formula	symmetry	case	theory	remark	result	measured
Pu4BiP3	Pm-3m	-	v2-sregTM	-	total magnetic moment per atom 2.49 μB/atom	-
cesium hexafluoroiodate(V)	R3̄, no. 148	-	PET-MAD-S 1.6 (machine-learned potential)	-	bulk elastic modulus 14 GPa	-
Mn₂SnGe	I4mm, no. 107	under biaxial strain of +1% in the (001) plane	r²SCAN	-	lattice strain Δd/d0 of the (001) planes -0.705 %	-
Ti₂Nb₃Ni₅	P4/mmm, no. 123	-	r2SCAN+rVV10	-	volume 13.7 Å³/atom	-
C₁₄H₈O₂	P2₁/c, no. 14	at 0.5 GPa	HSE06+D3	-	theoretical lowest direct band-gap energy E_dir 3.455 eV	-
Ca₂OsBiO₆	R3̄, no. 148	under biaxial strain of -3% in the (0001) plane	optB88-vdW	-	total magnetic moment per atom 0.29 μB/atom	-
SnSiAs₂	I4̄2d, no. 122	-	AM05	-	heat of formation 0.09 eV atom⁻¹	-
YPt2Sn	P63/mmc	+3% uniaxial strain along [1-100], other dimensions held	r²SCAN	-	mean nearest-neighbour distance 2.825 Å; minimum distance from Y to its nearest neighbors 3.020 Å; maximum first-shell bond length around yttrium 3.072 Å	-
silica	P2₁/c, no. 14	under biaxial strain of -2.25% in the (100) plane	r²SCAN	-	theoretical lowest direct band-gap energy E_dir 6.446 eV	unstrained SiO2 (P42/mnm): optical gap = 8.75 eV (single crystal, 290 K, optical absorption threshold)
TiWNiAl₅	P2, no. 3	-	r²SCAN	-	electronic density of states near the Fermi level (within about 0.2 eV) 0.559 states/eV per atom	-
K2TiBr4I2	C2/m	at 3 GPa	SevenNet-l3i5 (machine-learned potential)	-	volume 30.5 Å³/atom	-
VFe₂Al	P4/mmm, no. 123	-	TPSS	-	electronic density of states near the Fermi level (within about 0.2 eV) 0.437 states/eV per atom; Fermi-surface average of vF 1.902 10⁵ m/s	-
strontium hafnate	Cmcm, no. 63	uniaxial strain ε = -2% along [100]	r²SCAN	-	CBM effective mass 0.55 m0	-
CoPt₅Si₃	I4̄m2, no. 119	-	PET-OMat-S (machine-learned potential)	-	G_Hill 64.38 GPa; isotropic Young's modulus in the Voigt–Reuss–Hill (VRH) scheme 175.0 GPa; elastic stiffness coefficient c11 289.4 GPa; elastic stiffness coefficient c12 178.7 GPa; elastic stiffness coefficient c13 152.6 GPa; elastic stiffness coefficient c33 313.4 GPa	-
Sr₂Si₃O₈	C2/m, no. 12	-	r²SCAN	doubtful	directionally averaged hole effective mass (harmonic mean) 2.805 m0	-
Ga₂Si₂O₇	C2/m, no. 12	-	r²SCAN	-	volume 10.4 Å³/atom	-
CaYLi₂Ga₂	P3̄m1, no. 164	-	r2SCAN+SOC	doubtful: it includes the strain energy of another functional's geometry	heat of formation -0.39 eV atom⁻¹	-
Mn2Fe2Ni3	Imm2	-	MACE-MPA-0 (machine-learned potential)	-	heat of formation 0.02 eV atom⁻¹	-
ScAlSi2	P-3m1	-	PET-OMat-S (machine-learned potential)	-	elastic stiffness coefficient c44 42.60 GPa; Hill-averaged Poisson ratio 0.326; isotropic aggregate VP 6.551 km/s; S-wave velocity of the polycrystalline material 3.327 km/s; ΘD (elastic) 424.0 K	-
RbCaLuF₆	P6̄, no. 174	-	TM	-	theoretical band gap Eg 7.09 eV	-
Mn₃Ge	P6₃/mmc, no. 194	uniaxial strain ε = +2.4% along [11̄00]	r²SCAN	-	total magnetic moment per atom 1.42 μB/atom	unstrained Mn3Ge (D0_22, I4/mmm): saturation moment per atom = 0.23 μB (298 K, composition Mn3.4Ge)
LuFeSi	Pnma, no. 62	-	HSE	-	theoretical band gap Eg 0.00 eV	-
NaBrF₂	R3̄m, no. 166	at 5 GPa	DFT-LDA	-	volume 15.0 Å³/atom	-
TiPd₂Al	P6₃/mmc, no. 194	-	AM05	-	theoretical band gap Eg 0.00 eV	-
AgZn5	Cmmm	+2.4% biaxial strain in the (001) plane	GGA-PBEsol	-	electronic density of states near the Fermi level (within about 0.2 eV) 0.282 states/eV per atom; average in-plane normal stress (+ tensile, − compressive) 1.592 GPa	-
ZrIrCuIn	F4̄3m, no. 216	-	PET-OMat-S (machine-learned potential)	-	bulk elastic modulus 147 GPa	-
BiVCl₆	R3̄, no. 148	uniaxial strain ε = +2% along [0001]	r²SCAN	-	mean lateral strain ε_lat -0.687 %	-
NbCu₄	I4/m, no. 87	-	HSE	-	softest optical mode frequency at q = 0 (negative if unstable) 131.5 cm^-1	-
carbon dioxide	Cmce, no. 64	at 0.5 GPa	DFT-LDA	-	theoretical band gap Eg 6.03 eV	-
LaInS₂	R3̄m, no. 166	-	PET-OMAD-S (machine-learned potential)	-	volume 27.1 Å³/atom	-
NbTa₃B₄	Pmm2, no. 25	-	PBEsol+DMFT	-	largest long-lived d-shell local moment in the paramagnetic state 0.000 μ_B; largest equal-time local magnetic moment of any d shell 1.678 μ_B; mass enhancement factor 1.017	-
hexagonal diamond silicon	-	shear strain of +2.25% between the [112̄0] and [0001] directions	HSE	doubtful	CBM effective mass 0.27 m0	unstrained Si (phase not stated): electron mass = 0.19 m_e (lowest value of the anisotropic mass)